First-principles data

In6PAs5 in P3m1 | GGA-PBEsol | density ρ 5.463 g/cm3 | mean distance to the closest neighbouring atom 2.612 Å | lattice parameter a 4.280 Å | cell length c 20.97 Å | average In-site bond length (4 nearest neighbors) 2.621 Å
HgZnGa4S8 in C2, at 1.5 GPa | r²SCAN | conduction-band effective mass 0.22 m_0
CdZnSiO4 in Pmma | MACE-MPA-0+D3(BJ) (machine-learned potential) | bulk modulus B_0 161 GPa
Ga4SeS3 in P3m1, +1% biaxial strain parallel to (0001) | PBE+D3(BJ) (remark: without LO-TO splitting) | highest optical phonon frequency at Γ 343 cm^-1
Fe3Co2Pd in Cmmm, at the lattice parameters of Fe3Co2Ni | GGA-PBE | density of states within about 0.2 eV of the Fermi energy 0.953 states/eV per atom | degree of spin polarisation around E_F -72.82 % | highest spin moment of any atom 2.837 Bohr magnetons
Ca3AsCl3 in Pm-3m | PET-MAD-S 1.6 (machine-learned potential) | Hill shear modulus 27.79 GPa | Hill Young's modulus E_H 67.46 GPa | elastic constant C11 92.88 GPa | elastic constant C12 12.48 GPa | elastic constant C44 21.62 GPa | isotropic Poisson ratio (VRH) 0.214
L10 iron palladium in P4/mmm, AFM, alternating (100) planes | GGA-PBEsol | density of states within about 0.4 eV of the Fermi energy 1.090 states/eV per atom | highest spin moment of any atom 2.886 Bohr magnetons | energy difference E − E(FM start) 96.65 meV per Fe atom; vs measured: FePd (P4/mmm): ordered moment 3.01 μB (for Fe, extrapolated from room temperature to 0 K, by neutron diffraction)
BiSbSeTe2, 2D form, in-plane ε_xx = ε_yy = +1% | r²SCAN+D3(BJ) (remark: doubtful) | ionization potential (IP) 5.35 eV
PtCuAl2 in P2/m, -3% biaxial strain parallel to (001) | GGA-PBEsol | longest Pt–neighbour distance in the first coordination sphere 2.811 Å | lattice strain Δd/d_0 of the (001) planes 3.068 %
NaLiMg2F6 in Amm2 | HSE06@PBE | computed band-gap energy 9.44 eV
alpha-quartz SiO2 in P3221, +2% biaxial strain in the (0001) plane, other dimensions held | HSE06@PBE | computed E_g (direct) 7.872 eV; vs measured: unstrained SiO2 (P42/mnm): optical gap 8.75 eV (single crystal, 290 K, optical absorption threshold)
CuAu-I GaAlAs2, -1.5% biaxial strain parallel to (001) | DFT-LDA | average volume per atom 21.8 A^3/atom